Computed values

cubic BAs in F-43m (at 6 GPa) was studied in GFN1-xTB (tight binding), where its volume equals 13 Å³ per atom. When BAs (F-43m) at ambient pressure is measured, the volume is 13.63 Å³/atom (diffraction).
Ca2Cu3Sb in R-3m was studied in MACE-MPA-0 (machine-learned potential) (remark: doubtful: it relaxed to a cell whose proportions differ from the given one's by over 8%), where its volume equals 20 Å³ per atom.
Within GFN1-xTB (tight binding), SnSi3 in P-4m2 (-3% uniaxial strain along [100]) is found to have a volume of 24 Å³ per atom.
Within r²SCAN, Sc9Hf2Zr in Immm (-2.25% uniaxial strain along [010]) is found to have a volume of 24 Å³ per atom.